Computed values

Within r²SCAN, tetragonal TiFe4Al8 (space group I4/mmm) (at a pressure of 5 GPa) (remark: doubtful) is found to have a mean atomic volume of 13.4 A^3/atom.

Within LDA, tetragonal Ti8Co3Ag (space group P4/mmm) (remark: doubtful) is found to have a mean atomic volume of 14.0 A^3/atom.

Within LDA, Heusler VCo2Sn (remark: doubtful) is found to have a mean atomic volume of 12.6 A^3/atom. In experiments on it, the volume is 13.37 Å³/atom (diffraction).

Within r²SCAN, MoCoCu2 (space group P4/mmm) (remark: doubtful: it relaxed to a cell whose proportions differ from the given one's by over 8%) is found to have a mean atomic volume of 12.7 A^3/atom.

Within GGA-PBEsol, tetragonal CoCu3 (space group I4/mmm) is found to have a minimum optical phonon frequency ω_min at the Γ point (imaginary modes negative) of 190.0 cm⁻¹.

tetragonal MnPt5Sb (space group P4/mmm) was studied in HSE, where its N(E) within ~0.2 eV of EF equals 0.323 states/eV per atom, its spin polarization near EF equals 5.72 % and its maximum site-projected spin moment equals 4.385 Bohr magnetons.

tetragonal MgSn4Te5 (space group I4/m) was studied in r²SCAN, where its mean atomic volume equals 31.3 A^3/atom.

W2SSe3 (space group P3m1) was studied in r²SCAN+D3(BJ), where its mean atomic volume equals 19.9 A^3/atom.